Computed values

Measurements on ReB2 (P63/mmc) find a volume of 9.08 Å³/atom (diffraction). We ran r²SCAN on rhombohedral rhenium diboride (R$\bar{3}$m) and found that its volume is 9 Å³/atom.
When NaCl-type yttrium monosulfide is calculated with r²SCAN, the formation energy is -2.3 eV/atom.